Q: What does PET-OMat-S (machine-learned potential) give for Ca₄N₂ClI in P6̄m2 (uniaxial strain ε = -1% along [112̄0]) (remark: without LO-TO splitting)?
A: The ω_max(Γ) is 477 cm⁻¹.

Task: estimate the rSCAN result for YTlSTe in R3m.
Answer: calculated band gap 1.47 eV

Q: What does Stillinger-Weber (force field) give for Cd₃Hg₂Se₅ in I4̄m2?
A: The average volume per atom is 27.9 Å³ per atom.

Task: estimate the SCAN+rVV10 result for InNbO4 in Cmmm.
Answer: calculated band gap 2.49 eV

Q: What does r2SCAN+D3(BJ) give for VOCl in Pmmn?
A: The average volume per atom is 16.3 Å³ per atom.
As measured, it has a volume of 16.44 Å³/atom (diffraction).

Task: estimate the r²SCAN result for Ca₂RhPdGa in Imm2.
Answer: average volume per atom 20.9 Å³ per atom

Task: estimate the GGA-PBEsol result for Ba₂V₃O₉ in P2₁ (uniaxial strain ε = +1.5% along [001]).
Answer: magnetic moment per atom 0.07 μ_B/atom

Task: estimate the PET-OMAD-S (machine-learned potential) result for NaZnP in P-6m2.
Answer: lowest optical-branch frequency at the BZ center (negative for an imaginary mode) 119.5 cm⁻¹, lattice thermal conductivity (κxx + κyy + κzz)/3 at 300 K 3.142 W m-1 K-1, κL perpendicular to c at 300 K 3.965 W m-1 K-1, c-axis lattice thermal conductivity at 300 K 1.497 W m-1 K-1 and isotopically pure lattice thermal conductivity κ_pure at 300 K, averaged over x, y and z 3.182 W m-1 K-1

Q: What does HSE give for Cd3Hg2S5 in R3m?
A: The calculated band gap is 1.14 eV.

Task: estimate the r2SCAN+SOC result for Heusler Co₂MnSb in Fm3̄m.
Answer: magnetic moment per atom 1.50 μ_B/atom

Task: estimate the rVV10 result for Re₂SSeTe₂ in P3m1 (remark: doubtful).
Answer: spin polarization around the Fermi energy 2.90 %

Q: What does r²SCAN give for PNSe in I212121?
A: The ρ_calc is 3.488 g/cm³, the nearest-neighbor distance averaged over all atoms is 1.817 angstrom, the a is 4.826 angstrom, the b-axis lattice constant is 5.891 angstrom, the c lattice constant is 8.302 angstrom and the mean Se-site bond distance (CN = 2) is 2.255 angstrom.

Task: estimate the r²SCAN result for wurtzite AlAs in P63mc.
Answer: a 4.004 angstrom, c lattice constant 6.587 angstrom, ρ_calc 3.700 g/cm³, nearest-neighbor distance averaged over all atoms 2.456 angstrom, d_min(As–first shell) 2.456 angstrom and longest As–X distance (X = first-shell neighbor) 2.466 angstrom
Experiment gives AlAs (phase not stated) a density of 3760 kg/m³ (4 K).

Task: estimate the HSE result for MgSn5 in P-62m.
Answer: average volume per atom 25.9 Å³ per atom

Q: What does GGA-PBEsol give for chalcopyrite ZnSnN₂ (+0.5% (001) biaxial strain)?
A: The ΔE vs. the undeformed cell is 0.335 meV per atom and the average of the two in-plane principal stresses (tension taken as positive) is 0.796 GPa.

Task: estimate the r²SCAN result for HfRh₂Zn in I4/mmm (using the TaRh₂Zn cell parameters) (remark: without LO-TO splitting).
Answer: ω_max(Γ) 212 cm⁻¹

Q: What does SevenNet-0 (machine-learned potential) give for Mn₅Al₂ in R3̄m?
A: The C44 is 47.48 GPa, the Poisson's ratio (Voigt–Reuss–Hill average) is 0.307, the polycrystalline P-wave velocity is 5.426 km s⁻¹, the transverse acoustic velocity vT in polycrystalline form is 2.862 km s⁻¹ and the θD from the mean sound velocity is 417.6 K.

Task: estimate the AK13 result for SrHgF4 in P4/mmm.
Answer: electron effective mass 0.85 m_e

Task: estimate the GGA-PBEsol result for TaMo₂W₃ in P4/mmm.
Answer: E_f -0.06 eV per atom

Q: What does HSE give for Sc₄AlGa₃ in Cm (at a pressure of 20 GPa)?
A: The D(E) averaged from about 0.2 eV below to about 0.2 eV above EF is 0.724 states/eV per atom.

Q: What does PET-MAD-S 1.6 (machine-learned potential) give for Ba₃Hf₃Sb₂P₄ in P1̄ (remark: without LO-TO splitting)?
A: The ω_max(Γ) is 315 cm⁻¹.

Q: What does GGA-PBEsol give for W5Ag in Cmmm (+1% biaxial strain in the (001) plane)?
A: The lowest optical-branch frequency at the BZ center (negative for an imaginary mode) is -36.88 cm⁻¹.

Task: estimate the MACE-MPA-0 (machine-learned potential) result for BaBeAsH in P3m1.
Answer: average volume per atom 18.8 Å³ per atom

Q: What does r²SCAN give for Ag2In in Cmcm (-1.5% biaxial strain in the (001) plane)?
A: The D(E) averaged from about 0.2 eV below to about 0.2 eV above EF is 0.276 states/eV per atom, the ΔE vs. the undeformed cell is 2.939 meV per atom and the average of the two in-plane principal stresses (tension taken as positive) is -1.730 GPa.

Q: What does GGA-PBEsol give for CuGaAl in I4mm (remark: without LO-TO splitting)?
A: The ω_max(Γ) is 248 cm⁻¹.

Task: estimate the r2SCAN+D3(BJ) result for hexagonal GaTe in P63/mmc (-2.4% uniaxial strain along [1-100]).
Answer: ΔE vs. the undeformed cell 4.204 meV per atom and axial stress under uniaxial loading (tensile positive) -1.853 GPa

Task: estimate the MACE-MPA-0 (machine-learned potential) result for SrGaInS₄ in P4/nbm (remark: without LO-TO splitting).
Answer: ω_max(Γ) 355 cm⁻¹

Q: What does evGW0@r2SCAN give for Ga₄AlAs₂P₃ in Imm2?
A: The calculated band gap is 2.07 eV.

Task: estimate the HSE06+D3 result for AgAuN₄Te₂ in P1̄ (uniaxial strain ε = +0.75% along [010]).
Answer: lowest optical-branch frequency at the BZ center (negative for an imaginary mode) 20.09 cm⁻¹

Q: What does HSE give for Au₂TiAl in Fm3̄m?
A: The lowest optical-branch frequency at the BZ center (negative for an imaginary mode) is 81.22 cm⁻¹.

Task: estimate the HSE result for CdHg₂Zn₂O₅ in R3m.
Answer: calculated band gap 0.46 eV

Task: estimate the SevenNet-0 (machine-learned potential) result for CdHgZn2O4 in R3m.
Answer: average volume per atom 14.9 Å³ per atom